zinc telluride, gap: G0W0, wavelength: 589, thickness: 100; r2SCAN with independent particles and G0W0's gap, where absorption reaches 1 per μm; photon energy at α = 1 × 10⁴ cm⁻¹: 2.65 eV
Mg3Rh4Cd (11-20) surface (R-3m, rhombohedral); r2SCAN meta-GGA; workfunction: 4.39 eV
Sr9Sn3N2 (P-3m1, trigonal); HSE06 hybrid DFT; maximum local magnetic moment: 0.02 Bohr magnetons; magnetization: 0.02 T
LiMnTiO4 (Imma); r2SCAN+U; volume per atom: 10.6 A^3/atom
Sc2MgO (P63/mmc), spin-orbit: if heavy; linear response in r2SCAN; electron-phonon coupling constant λ: 0.31
Er2Te4O11 (201) surface (C2/c, monoclinic); r2SCAN meta-GGA; surface energy: 0.48 J m-2
Nb4V2Si5 (Ibam); r2SCAN meta-GGA; relative width of the superconducting gap distribution on the Fermi surface in r2SCAN, with any spin-orbit coupling correction: 44 %; London magnetic penetration depth of the defect-free crystal (r2SCAN plus any SOC correction): 91 nm; clean-limit coherence length (r2SCAN, with any SOC correction): 69 nm; λ × mean-squared phonon energy from r2SCAN (SOC correction included, if any): 417 meV²; logarithmic moment ω_log of the Eliashberg spectral function at the r2SCAN level, after any spin-orbit correction: 23.4 meV
calcium chromate(VI) (I41/amd, tetragonal); r2SCAN+U; bulk elastic modulus: 80 GPa [lab value: bulk modulus = 103.7 GPa (powder, energy-dispersive X-ray diffraction in a diamond anvil cell)]